How well do first-principles methods describe Ag2C6H3O4SBr·H2O (P21/c)?

Volume
- calculated, r²SCAN+rVV10: 11.84 Å³/atom
- experiment: 12.79 Å³/atom (295 K, diffraction)